Crystal & Space group & expt. & Theory & Result \\
\hline
CCaF$_2$O$_3$Ra & P6$_3$/mmc, no. 194 & - & DFT-r2SCAN & ρ 5.35 g/cc; energy relative to competing phases 14 meV/atom; cohesive energy E$_c$ 5.75 eV atom⁻¹ \\
CuRhF6 & R-3 & - & DFT-r2SCAN & ρ 5.09 g/cc; energy relative to competing phases -58 meV/atom; cohesive energy E$_c$ 3.61 eV atom⁻¹ \\
P$_2$S$_3$Se$_3$Sn & R3, no. 146 & - & DFT-HSE06 & calculated electronic band gap 1.38 eV \\
O$_3$PbZr & R3c, no. 161 & O3PbZr (Pbam): volume 14.27 Å³/atom (100 K, diffraction) & vdW-DF-cx & volume per atom 14.2 A^3/atom \\